DFT results

compound	space group	system	experiment	theory	remark	formation enthalpy [eV atom⁻¹]
TiZr2NbO8	Pmmm	-	-	rSCAN	doubtful: it includes the strain energy of another functional's geometry	-3.38
Be3ZnSTeSe2	Cm	-	-	DFT-PBEsol	doubtful: it includes the strain energy of another functional's geometry	-0.66
SnBiSbTe$_4$	R3m	isolated sheet, 1-layer slab	-	DFT-r2SCAN	doubtful: it includes the strain energy of another functional's geometry	-0.21
TiGeSi$_2$C$_2$Sn$_2$	P3m1	-	-	DFT-PBE	-	0.56
C54-TiSi$_2$	-	-	formation enthalpy = -160 kJ/mol, or -0.554 eV/atom (mass spectrometry)	AM05	doubtful: it includes the strain energy of another functional's geometry	-0.72
InGa$_2$Al$_3$P$_6$	Cm	-	-	DFT-r2SCAN	-	-0.59
Sn2SiGeO8	Immm	-	-	DFT-r2SCAN	-	-2.01
Ta$_3$NbAs$_6$P$_2$	Cm	-	-	DFT-PBE	-	-0.52
TaNbCN	P3m1	-	-	DFT-PBE	-	-0.73
RhCuAg$_2$	Cmmm	-	-	DFT (LDA)	doubtful: it includes the strain energy of another functional's geometry	0.21
Pt2Si	P-62m	-	Pt2Si (I4/mmm): formation enthalpy = -213.4 kJ/mol	DFT (LDA)	doubtful: it includes the strain energy of another functional's geometry	-0.66
HgInAlO4	R3m	-	-	DFT-PBE	-	-1.58
TaVC2	R-3m	-	-	DFT-PBE	doubtful: it includes the strain energy of another functional's geometry	-0.55
pyrite-type SiP$_2$	Pa-3	-	-	DFT-PBEsol	-	-0.21
beta-GaSe	-	isolated sheet, 1-layer slab	-	DFT (LDA)	-	-0.54
CdSnGe$_2$O$_7$	C2	-	-	PBE+D3(BJ)	doubtful: it includes the strain energy of another functional's geometry	-1.58